C7H4ONBr (P21): theory against experiment

### Volume
| source | value | notes |
|---|---|---|
| measured | 11.71 Å³/atom | 100 K, diffraction |
| HSE06+D3 | 11.99 Å³/atom | calculated |
| rVV10 | 11.35 Å³/atom | calculated |
| r2SCAN+D3(BJ) | 11.46 Å³/atom | calculated |
| r2SCAN+rVV10 | 11.27 Å³/atom | calculated |
| PET-MAD-S 1.6+D3(BJ) (machine-learned potential) | 11.62 Å³/atom | calculated |
| r2SCAN+D3(BJ)-ATM | 11.6 Å³/atom | calculated |